Calculated properties

| compound | space group | case | functional | remark | result | measured |
|---|---|---|---|---|---|---|
| ZrTiRu₄Sn₂ | P4/mmm | - | DFT-HSE06 | - | computed bandgap energy 0.56 eV | - |
| Cs2CoUO6 | Immm | - | r²SCAN+U | - | bulk modulus B_0 31 GPa | - |
| K2NbSbO6 | Fm-3m | - | G₀W₀@r²SCAN, with spin-orbit coupling where it matters, at 300 K | - | n-type DOS effective mass m_d* at the G₀W₀ level 0.80 mₑ | - |
| CaAl3(NO2)F12 | C2/m | - | r²SCAN+rVV10 | - | net spin moment 0.00 μ_B/atom | - |
| Nd₂SbTe₅ | Amm2 | - | optB86b-vdW | - | average volume per atom 31.0 Å³/atom | - |
| SrB₂O₄ | R-3c | - | r²SCAN+rVV10 | - | average volume per atom 12.1 Å³/atom | SrB2O4 (Pbcn): volume 12.26 Å³/atom (293 K, diffraction) |
| TlGaO₂ | I-42d | - | r²SCAN+rVV10 | - | average volume per atom 15.8 Å³/atom | - |
| Mo₁₆S₃₁ | R3m | - | DFT-r2SCAN | - | r2SCAN electronic dielectric constant 12.54 | - |
| LiPdAg₆ | Fm-3m | - | DFT-r2SCAN | - | average volume per atom 16.6 Å³/atom | - |
| CrTc2C2 | P63/mmc | (0001) surface, no spin | DFT-r2SCAN | - | surface formation energy 3.24 J/m2 | - |
| L12 LaSn₃ | - | - | DFT-r2SCAN | - | ρ 7.43 g/cm³; cohesive energy of the solid 3.99 eV per atom; total DOS at the Fermi energy 0.705 per eV per atom | - |
| BiSiTe3 | R-3 | - | HSE06+D3 | - | average volume per atom 31.1 Å³/atom | - |
| Sb₂Te₃ | Pnma | temperature: 600, bands: hse06 | Boltzmann transport at a constant relaxation time (r²SCAN's bands fitted to HSE06's, with spin-orbit coupling) | - | intrinsic (undoped) thermoelectric power at 600 K -80 μV/K | - |
| YBiO₃ | R3c | - | HSE06 with spin-orbit coupling | - | overall proportion of CBM spin polarization along one axis from HSE06 97 %; valley splitting Δ_v of the valence band edge at the HSE06 level 0.000 meV; offset of the smallest direct gap above the band gap from the HSE06 hybrid functional with spin-orbit interaction 0.15 eV | - |
| ZnHf2Se4 | Fd-3m | - | r²SCAN, for the best-conducting or the mean polarisation | - | energy of the first plasmon for the polarisation of highest conductivity or averaged over polarisations 1.63 eV | - |
| HfZrS6 | Pm | - | HSE06+D3 | - | computed bandgap energy 1.86 eV | - |
| Zn₇NiO₈ | R3m | - | r²SCAN+U | - | net spin moment 0.00 μ_B/atom | - |
| Cu7Ag | Fm-3m | - | DFT-r2SCAN | - | width of the spectral range with hyperbolic behavior 0.00 eV; lowest of the three principal plasma energies 8.69 eV; ω_p,mid/ω_p,max (principal values) 1; difference in reflectivity between polarization directions at a wavelength of 633 nm 0 points | - |
| Pd₆Ga₂S₉ | F222 | - | DFT-r2SCAN | - | average volume per atom 19.5 Å³/atom | - |
| Pt₆AsS₁₁ | P2/m | - | DFT-HSE06 | - | computed bandgap energy 1.12 eV | - |
| LiBa₂GaP₂S | I-4m2 | - | DFT-r2SCAN | - | modulus of rigidity (G) 23 GPa; Young modulus 60 GPa | - |
| In₆WO₁₂ | R-3 | - | DFT-r2SCAN | - | net spin moment 0.00 μ_B/atom | - |
| NaCu5V2S8 | P-42m | (001) surface | DFT-r2SCAN | - | ionization potential (IP) 4.09 eV | - |
| SnSbAs | P4/nmm | - | DFT-r2SCAN | - | formation energy 0.04 eV per atom | - |
| Na₂LaTcO₆ | P2₁ | - | r²SCAN with independent particles and HSE06's gap, where absorption reaches 1 per μm | by direct transitions alone, 0.11 eV above the indirect gap | absorption onset (α = 1 μm⁻¹) 2.68 eV | - |
| SiB | P63/mmc | - | DFT-r2SCAN | - | average volume per atom 10.3 Å³/atom | - |
| VMoO₅F | Pc | - | DFT-r2SCAN | - | average volume per atom 12.8 Å³/atom | - |
| Ba₂PbInO₆ | C2/m | - | r²SCAN+rVV10 | - | average volume per atom 15.2 Å³/atom | - |
| Lu5Co3 | P4/ncc | - | PBEsol, from the Fermi surface | - | mean plasma energy ħω_p 1.67 eV | - |
| Mg₉Ni₈O₁₈ | P321 | - | r²SCAN+U | - | bulk modulus B_0 176 GPa | - |
| LiSc3O3 | Pm-3m | - | DFT-r2SCAN | - | modulus of rigidity (G) 45 GPa; Young modulus 122 GPa | - |
| NaTaO₂ | P6₃/mmc | temperature: 300 | Boltzmann equation in PET-MAD, on a structure that the potential relaxed and DFT didn't | - | average phonon thermal conductivity at room temperature from Boltzmann transport with an ML potential 44.96 W/m·K; largest eigenvalue of the κ_l tensor at room temperature (MLIP + BTE) 63.05 W/m·K; lowest principal lattice thermal conductivity (LTC) at room temperature from a phonon BTE calculation with a machine learning potential (MLP) 8.79 W/m·K; κ_L,max/κ_L,min at room temperature (MLIP, BTE) 7.17; orientation-averaged phonon thermal conductivity at room temperature excluding phonon-isotope scattering (BTE with MLIP force constants) 44.98 W/m·K; mean relative phonon linewidth at room temperature (BTE, machine-learning potential) 0.86 % | - |